Bi3NbO5 [P21/c] by r2SCAN+rVV10 → E_form -1.8 eV atom⁻¹
NaUTaO6 [Pnma] by r2SCANh → E_form -3.0 eV atom⁻¹
Gd2Ni2O5 [P-1] by r2SCAN+U → atomic volume 13 A^3/atom
ScTi4Mn2 [R-3m], double counting: fixed, bands: r2scan, kelvin: 600 by r2SCAN+DMFT at 600 K with a fixed double counting → smaller of the magnetic-ion shares of the valence and conduction band edge states in DMFT, taken as 0 when no gap exists or a wide band sets it 0.00 %
MnVF4 [Cmmm] by r2SCAN+U → bulk modulus B 99 GPa
NiPd6Tl [P4/mmm], double counting: fixed, bands: r2scan, kelvin: 600 by r2SCAN+DMFT at 600 K with a fixed double counting → smaller of the magnetic-ion shares of the valence and conduction band edge states in DMFT, taken as 0 when no gap exists or a wide band sets it 0.00 %
Ba3CrS5 [P63/mcm], (11-22) surface by r2SCAN → surface formation energy 0.5 J/m2
ThNi2 [Cmmm], no spin by r2SCAN → atomic volume 18 A^3/atom; vs experimental value: ThNi2 (P6/mmm): volume 17.47 Å³/atom (diffraction)
MoPO4 [Imma] by r2SCAN+U → atomic volume 14 A^3/atom
HoIr3 [Pm-3m] by PBEsol → E_form -0.4 eV atom⁻¹
Er4MgMn [F-43m] by r2SCAN → ρ 7.71 g/cm^3, Fermi-level density of states 1.01 per eV per atom
Ni4Pd3Cu [P4mm] by r2SCAN → ρ 10.34 g/cm^3, energy above the lowest-energy combination of other phases 60 meV atom⁻¹, cohesive energy per atom 4.33 eV atom⁻¹, Fermi-level density of states 0.83 per eV per atom
ordered Rb0.5Li0.5O [C2/m] by r2SCAN → bulk modulus B 44 GPa
Cu2Ni2O5 [P2/c] by r2SCAN+U → maximum local magnetic moment 1.65 Bohr magnetons, spontaneous magnetization 0.00 T, magnetic energy difference ΔE = E_other − EFM (lowest-energy other order) -29 meV per magnetic atom
TiAu4 [I4/m], (3 0 1) surface by r2SCAN → WF 4.5 eV
Na4CdO3 [P21/c] by r2SCAN+rVV10 → atomic volume 14 A^3/atom
Pd6S [P-31c] by PBEsol+DMFT at 600 K with a fixed double counting, paramagnetic → charge gap of the paramagnetic DMFT solution 0.0 eV, m*/m_band (DMFT) 1.08, linear specific-heat coefficient γ (DMFT, per f.u.) 8.9 mJ/(mol K²), largest equal-time local moment along one axis in DMFT 0.71 Bohr magnetons, maximum persistent local magnetic moment along one axis in the paramagnetic state (DMFT) 0.03 Bohr magnetons
KAl5P4Te2 [I-4m2] by r2SCAN → ρ 3.15 g/cm^3, cohesive energy per atom 3.85 eV atom⁻¹
Rb2SiP2 [Ibam], (100) surface by r2SCAN → surface formation energy 0.2 J/m2
CaRu2O6 [Pnma], couplings: orders-hse06, transition: Néel, kelvin: 300 by HSE06 fit to orders, Monte Carlo (remark: classical, and 509 K with the quantum factor) → Néel temperature from HSE06 energy mapping 305 K
Zn2HfO4 [Pnnm] by PET-MAD, harmonic, on a structure that the potential relaxed and DFT didn't → wavenumber of the lowest-lying q = 0 optical phonon computed with an ML potential (negative for an unstable mode) 40 cm^-1, highest Γ-point phonon frequency without LO-TO splitting (machine-learning potential) 729 cm^-1, MLIP-predicted frequency of the softest cell-doubling mode (negative for an unstable mode) 26 cm^-1, most negative phonon frequency (MLIP, 0 if no imaginary modes) 0 cm^-1, MLIP maximum phonon frequency 749 cm^-1, average phonon frequency from a machine-learning interatomic potential 333 cm^-1
Y2BeSi3 [P6/mmm] by r2SCAN → atomic volume 18 A^3/atom
Co3Ga2 [I4/mmm] by r2SCAN (remark: the magnetic order is undecided) → magnetic moment per atom 0.6 μB/atom
Si3S4 [I-4] by r2SCAN+rVV10 → ρ 2.31 g/cm^3, energy above the lowest-energy combination of other phases 40 meV atom⁻¹, cohesive energy per atom 4.43 eV atom⁻¹
Cs4Cu3AuTe14Se2 [P1] by r2SCAN+rVV10 → bulk modulus B 18 GPa
Nb12Mn3Ru [Pm-3m] by r2SCAN → bulk modulus B 147 GPa
Zn7Be5Si6O24 [P1] by G0W0@r2SCAN → offset of the lowest direct bandgap above the fundamental bandgap in one-shot GW before excitonic corrections 0.01 eV
Fe2Ga2Te5 [C2] by r2SCAN+rVV10 → ρ 5.84 g/cm^3, energy above the lowest-energy combination of other phases 16 meV atom⁻¹, cohesive energy per atom 3.40 eV atom⁻¹
SrLa2Al2SiO9 [I4/mmm] by HSE06 → magnetic moment per atom 0.0 μB/atom
NbSn [P213], (110) surface by r2SCAN → surface formation energy 1.4 J/m2
SrLuCuFeO5 [P4mm] by r2SCAN+U → bulk modulus B 132 GPa
Co2Sb2O5 [P21/c] by r2SCAN+U+rVV10 → ρ 6.14 g/cm^3, energy above the lowest-energy combination of other phases 77 meV atom⁻¹